r2SCAN meta-GGA run on Cu3Au-type InSc3 finished: atomic volume = 23 Å^3/atom [experimental value: InSc3 (P63/mmc): volume 23.13 Å³/atom (diffraction)]
r2SCAN meta-GGA run on Sc2TaN3 (space group P63/mmc) finished: ρ_calc = 7.96 g/cc, energy above the convex hull of competing phases = 1 meV/atom, cohesion energy = 7.02 eV per atom, N(EF) = 0.05 per eV per atom
r2SCAN+rVV10 run on Ca5P3 (space group P63/mcm) finished: spin polarization ratio at the Fermi energy (absolute value) = 5 %
r2SCAN meta-GGA run on La2TcC2 (space group Pnma) finished: magnetization M = 0.0 μB per atom
r2SCAN meta-GGA run on Co12Ni (space group R-3) finished: shear elastic modulus = 99 GPa, elastic modulus = 257 GPa
r2SCAN+rVV10 run on MnCrAsF (space group R-3m, rhombohedral) finished: ΔHf = -1.1 eV per atom
r2SCAN meta-GGA run on CaFe3O4 (space group I-42m) (remark: the magnetic order is undecided) finished: largest local moment = 3.32 μB, saturation magnetic polarisation Js = 0.49 T, energy change from FM to the most stable non-FM ordering = -112 meV per magnetic atom
r2SCAN+rVV10 run on SnTl4S4 (space group C2/m, monoclinic), (10-1) facet finished: surface energy γ = 0.3 J/m^2
r2SCAN+rVV10 run on SrHfS4 (space group P21), (100) surface finished: surface energy γ = 0.7 J/m^2
r2SCAN meta-GGA run on Ag4PaSb3O12 (space group R3m) finished: atomic volume = 15 Å^3/atom
r2SCAN+rVV10 run on Fe2SBr2 (space group Pnma) finished: atomic volume = 21 Å^3/atom
r2SCAN+rVV10 run on Ta2Se5 (space group P2_1/m, monoclinic) finished: atomic volume = 23 Å^3/atom
r2SCAN+rVV10 run on Cr3ScAs3 (space group P4/nmm, tetragonal) finished: atomic volume = 18 Å^3/atom
r2SCAN meta-GGA run on W5N6 (space group P6_322, hexagonal) finished: atomic volume = 10 Å^3/atom
r2SCAN meta-GGA run on Cu2SrBaS3 (space group P2_1, monoclinic) finished: ρ_calc = 4.68 g/cc, cohesion energy = 4.36 eV per atom
HSE06+D3 run on KCu4AsTe (space group R3m) finished: magnetization M = 0.0 μB per atom
r2SCAN meta-GGA run on TiMnCo4Ge2 (space group Amm2) finished: ΔHf = -0.3 eV per atom
r2SCAN meta-GGA run on C54 TiSi2 (space group Fddd) finished: magnetization M = 0.0 μB per atom
HSE06 hybrid DFT run on Cs4Ag2TaVS8 (space group F222) finished: calculated energy gap = 2.5 eV
LAK run on Li2MgZnP2 (space group P-4m2) finished: magnetization M = 0.0 μB per atom
r2SCAN meta-GGA run on NiCuO3 (space group R3c, rhombohedral) finished: largest local moment = 1.42 μB, saturation magnetic polarisation Js = 0.25 T
GW (G0W0 from r2SCAN) run on SiBOF5 (space group P2_1/m, monoclinic) finished: calculated energy gap = 12.7 eV
r2SCAN meta-GGA run on FeYSiO5 (space group C2/c, monoclinic) finished: ΔHf = -2.9 eV per atom
r2SCAN meta-GGA run on Be3B14 (space group R3m, rhombohedral), (10-11) facet finished: surface energy γ = 1.8 J/m^2
r2SCAN+U run on MoFeLaSrO6 (space group P2_1, monoclinic) (remark: the magnetic order is undecided) finished: magnetization M = 0.3 μB per atom
r2SCAN meta-GGA run on Ru2ScSi2 (space group I4/mmm, tetragonal) finished: atomic volume = 16 Å^3/atom
r2SCAN+U run on Li2FeF4 (space group Pmmm) finished: ΔHf = -2.8 eV per atom
r2SCAN meta-GGA run on beta-calcium tetrahydroborate (space group P4_2/m, tetragonal) finished: ΔHf = -0.4 eV per atom
HSE06 hybrid DFT run on GeSiON2 (space group Cm, monoclinic) finished: calculated minimum direct band gap = 5.26 eV
r2SCAN meta-GGA run on Nb2TaO5 (space group P1, triclinic) finished: magnetization M = 0.0 μB per atom
r2SCAN meta-GGA run on CaMnHf2Se6 (space group C2/m) finished: ΔHf = -1.6 eV per atom
r2SCAN+rVV10 run on Al2Se3 (dialuminum triselenide) (space group P3m1, trigonal) finished: ΔHf = -1.0 eV per atom [experimental value: Al2Se3 (monoclinic, Cc): formation enthalpy -566.9 kJ/mol (298.15 K)]